Simulation summary

cubic Rh2TaGa(111) slab (Fm-3m) by DFT-PBEsol -> vacuum work function 5.04 eV
orthorhombic Tm3CS2 (Immm) by DFT (r2SCAN) (remark: 4f moments left out) -> net spin moment 0.00 μB/atom
Ti3InO (Pm-3m) by DFT (r2SCAN) -> modulus of elasticity in shear 82 GPa, modulus of elasticity 206 GPa
rhombohedral La2MgNi9 (R3m) by DFT (r2SCAN) -> bulk modulus K 129 GPa
Nb2AuAl3 (P63/mmc), (10-10) surface by r²SCAN+rVV10 -> vacuum work function 4.26 eV
orthorhombic ZnBe2Te3 (Imm2), temperature: 300 by DFT (r2SCAN) -> r2SCAN-BTE phonon thermal conductivity at 300 K, maximised over all directions 23.85 W/mK, isotope-pure κph at T = 300 K, averaged over directions (BTE, r2SCAN) 22.42 W/mK, τ_4ph⁻¹/τ_tot⁻¹ for heat-carrying modes (r2SCAN-BTE, T = 300 K) 8.0 %, phonon mean free path at which the normalized cumulative κL reaches 0.5 (BTE with r2SCAN, T = 300 K) 146.4 nm, κL along a at 300 K (BTE, r2SCAN) 23.85 W/mK, b-axis lattice thermal conductivity at 300 K from the Boltzmann transport equation with r2SCAN 18.08 W/mK
tetragonal RaZnBi2 (I4/mmm) by r²SCAN+rVV10 -> density 8.81 g/cm³, energy relative to competing phases 5 meV atom⁻¹, energy of cohesion 2.66 eV per atom, DOS at EF 0.17 per eV per atom
tetragonal AgZn2InTe4(110) slab (I-4) by r²SCAN+rVV10 (remark: may be polar) -> surface energy σ 0.46 J m⁻²
Nb3Au (Pm-3n) by DFT (r2SCAN) -> volume per atom 17.8 Å3/atom [experiment: volume = 17.56 Å³/atom (diffraction)]
Mg2ZnSe2S (Cmc21) by r²SCAN+rVV10 -> net spin moment 0.00 μB/atom
orthorhombic K5ThF9(001) slab (Cmc2_1) by r²SCAN+rVV10 -> surface energy σ 0.47 J m⁻²
rhombohedral Mg2Ni3Sn2 (R3m) by DFT-PBEsol -> net spin moment 0.00 μB/atom
CrB-type vanadium monoboride by DFT-PBEsol -> formation energy -0.91 eV per atom [experiment: formation enthalpy = -138.49 kJ/mol (298 K)]
SiTe (P-3m1) by r²SCAN+rVV10 -> formation energy 0.05 eV per atom
orthorhombic CdTi2O5 (Cmcm), gap: HSE06, wavelength: 589, thickness: 500 by r²SCAN with independent particles and HSE06's gap, at 589 nm -> index of refraction at λ = 589 nm (if hν is below the direct bandgap) 1.95, birefringence Δn at 589 nm for a photon energy below the direct gap 0.167
monoclinic Ag2Ga2TeSe3 (C2) by strained cells' levels (r²SCAN, without spin-orbit coupling) -> electron deformation potential 5.7 eV
TaNb4C4 (C2/m) by DFT (r2SCAN) -> modulus of elasticity in shear 165 GPa, modulus of elasticity 407 GPa
LiSrVF6 (P-31c), (10-11) surface by DFT (r2SCAN) -> surface energy σ 0.57 J m⁻²
gittinsite (CaZrSi2O7) by DFT (r2SCAN) -> formation energy -3.35 eV per atom
αII-vanadyl phosphate by DFT (r2SCAN) -> formation energy -2.43 eV per atom [experiment: VO(PO4) (phase not stated): formation enthalpy = -1658.5 kJ/mol (298 K)]
orthorhombic Y5Hg2Te2 (Cmce) by r²SCAN+rVV10 -> ρ0λ 77.2 10⁻¹⁶ Ω m², resistivity times electron mean free path along the axis where the product is smallest 71.8 10⁻¹⁶ Ω m², ρλ figure of merit along the least favorable axis 83.0 10⁻¹⁶ Ω m², current spin polarisation (positive for majority spin) 69 %
TlGaSi2O6 (I41/a) by DFT (r2SCAN) -> net spin moment 0.00 μB/atom
rhombohedral KSn4Se8 (R-3m) by DFT (r2SCAN) -> modulus of elasticity in shear 10 GPa, modulus of elasticity 25 GPa
rhombohedral Mg4CdS5 (R3m) by r²SCAN+rVV10 -> r2SCAN-BTE phonon thermal conductivity at 300 K, maximised over all directions 17.40 W/mK